* InGaNAs in R3m, -2% (112̄0) biaxial strain: DFT-PBEsol density of states within about 0.2 eV of the Fermi energy 0.295 states/eV per atom
* SnSiO4 in C2221, +2% biaxial strain in the (001) plane, other dimensions held: DFT-PBEsol nearest-neighbor distance averaged over all atoms 1.692 Å, min. O–1NN distance 1.643 Å, largest O–ligand distance in the first coordination shell 1.645 Å
* ordered In₀.₅Ga₁.₅O₃ in R3, -2.25% [0001] uniaxial strain, lateral dimensions fixed: HSE06@PBE theoretical minimum direct energy gap 4.111 eV; vs experimental value: In0.5Ga1.5O3 (alloy, monoclinic beta-Ga2O3 type (dominant), C2/m): band gap = 4.55 eV (film)
* PtCo₃SiGe₃ in Pm: SevenNet-l3i5 (machine-learned potential) (remark: without LO-TO splitting) highest optical phonon frequency at Γ 326 cm^-1
* ordered Ga₀.₈₇₅Al₀.₁₂₅P in P4̄m2, +1.2% (001) biaxial strain: r2SCAN+D3(BJ) volume 20.3 Å3/atom
* Na₂HfMoO₆ in R3, +1.5% [11̄00] uniaxial strain, lateral dimensions fixed: PET-OMat-S (machine-learned potential) strain-induced change in total energy 1.816 meV per atom, uniaxial tensile stress (negative in compression) 3.324 GPa
* CuAu-ordered InGaSb2 in P-4m2: DFT-PBEsol volume 31.6 Å3/atom
* HfTiTaN₃ in P3̄m1: optB88-vdW theoretical VBM–CBM gap 0.00 eV
* ZrTaTi2Si4 in Pmm2, at 6 GPa: DFT-PBEsol density of states within about 0.2 eV of the Fermi energy 0.525 states/eV per atom
* B₄AlNP₄ in R3m: DFT-PBEsol electron effective mass m* 0.39 m₀
* γ-Si₃N₄, -0.75% (001) biaxial strain: DFT (r2SCAN) strain-induced change in total energy 1.842 meV per atom, mean biaxial stress (tension positive) -4.832 GPa
* RuSi₂ in Fm3̄m: r2SCAN+rVV10 (remark: without LO-TO splitting) highest optical phonon frequency at Γ 272 cm^-1
* HfNbO4 in R-3m: LDA (VWN) density of states within about 0.2 eV of the Fermi energy 0.986 states/eV per atom
* YbMnO₂ in R3̄m: PET-OMat-S (machine-learned potential) (remark: not the ground state) Voigt–Reuss–Hill shear modulus 46.16 GPa, Hill-averaged Young's modulus 121.4 GPa, stiffness matrix element C11 207.2 GPa, stiffness matrix element C12 101.8 GPa, stiffness matrix element C13 57.19 GPa, stiffness matrix element C33 160.7 GPa
* ordered Hf₀.₅Ti₀.₅VO₄ in C222, -1.5% (010) biaxial strain: DFT-PBEsol net magnetization 0.16 Bohr magnetons per atom
* SrLaCuO4 in I4mm: RPBE theoretical VBM–CBM gap 0.00 eV
* TiPtSi in F222: DFT-PBE mass density 9.799 g/cc, nearest-neighbor distance averaged over all atoms 2.614 Å, a-axis lattice constant 4.885 Å, cell length b 8.521 Å, cell parameter along the c axis 8.827 Å, average distance from the Pt site to its 10 nearest neighbors 2.753 Å
* NiPt in R3̄m, -1% (0001) biaxial strain: DFT-PBE a-axis lattice constant 2.687 Å, cell parameter along the c axis 12.86 Å, mass density 15.73 g/cc, nearest-neighbor distance averaged over all atoms 2.645 Å, min. Ni–1NN distance 2.645 Å, largest Ni–ligand distance in the first coordination shell 2.687 Å
* 2H-SiC in P63mc, started as wurtzite: PET-OMAD-S (machine-learned potential) energy per atom referenced to form 1 in space group P63mc 3.80 meV per atom
* CuIn in R3̄m: PBE+SOC density of states within about 0.2 eV of the Fermi energy 0.371 states/eV per atom, avg. Fermi velocity v_F 11.86 10⁵ m/s
* Mg4SSe2Te in Amm2: DFT (LDA) volume 26.1 Å3/atom
* HgRuPBi in R3m: DFT (LDA) density of states within about 0.2 eV of the Fermi energy 0.610 states/eV per atom, avg. Fermi velocity v_F 4.754 10⁵ m/s
* ordered Ba₀.₅Sr₀.₅Zr₀.₅Ti₀.₅O₃ in F4̄3m: DFT-PBEsol a-axis lattice constant 8.098 Å, mass density 5.754 g/cc, nearest-neighbor distance averaged over all atoms 2.157 Å
* CsCl-type TiRu: DFT-PBE density of states within about 0.2 eV of the Fermi energy 0.257 states/eV per atom, avg. Fermi velocity v_F 7.087 10⁵ m/s
* BaBiO2Br in I4mm, -2% uniaxial strain along [110]: PBEsol+D3(BJ) strain-induced change in total energy 3.075 meV per atom, uniaxial tensile stress (negative in compression) -2.325 GPa
* BaLaAlO4 in I4mm: SevenNet-l3i5 (machine-learned potential) (remark: doubtful: it relaxed to a cell whose proportions differ from the given one's by over 8%) Voigt–Reuss–Hill shear modulus 62.22 GPa, Hill-averaged Young's modulus 157.4 GPa, stiffness matrix element C11 196.3 GPa, stiffness matrix element C12 100.3 GPa, stiffness matrix element C13 78.56 GPa, stiffness matrix element C33 130.1 GPa
* alpha-MoB₂ in P6/mmm: DFT-PBEsol (remark: doubtful: differences from other cells or methods may come from unequal k-meshes, smearings or other settings) lowest q = 0 optical phonon frequency ν_opt (minus sign if imaginary) 294.7 cm^-1
* TaNiSi₄ in R3̄m: MACE-MPA-0 (machine-learned potential) heat of formation -0.22 eV atom⁻¹
* ordered MgCuSi₀.₅Ge₀.₅O₄ in Imm2, +3.6% (100) biaxial strain: DFT-PBEsol volume 10.2 Å3/atom
* Y₂Mn₂In in P4/mbm: DFT-PBE maximum site-projected spin moment 3.020 μ_B
* Ti2Re2S7Se in P3m1: optB88-vdW theoretical VBM–CBM gap 0.00 eV
* Co2ZrSi2 in I4/mmm, +3% biaxial strain in the (001) plane: PET-OMAD-S (machine-learned potential) volume 13.6 Å3/atom